Computed values

We ran GGA-PBEsol on Li2InPb (No. 225) and found that its minimum optical phonon frequency ω_min at the Γ point (imaginary modes negative) is 71.90 cm⁻¹.
In experiments on unstrained SrTiO3 (Pm-3m), the volume is 11.91 Å³/atom (diffraction). We ran GGA-PBE on strontium titanium trioxide (SrTiO3) (No. 38) (uniaxial strain ε = +1.5% along [001]) and found that its volume is 12.5 Å³/atom.
We ran vdW-DF-cx on yttrium sesquioxide (Y2O3) (No. 11) and found that its energy per atom referenced to the Ia-3 structure is 48.89 meV/atom.
When NaLiCo2O4 (P2/m) is calculated with PBEsol+U, the calculated Eg is 2.08 eV.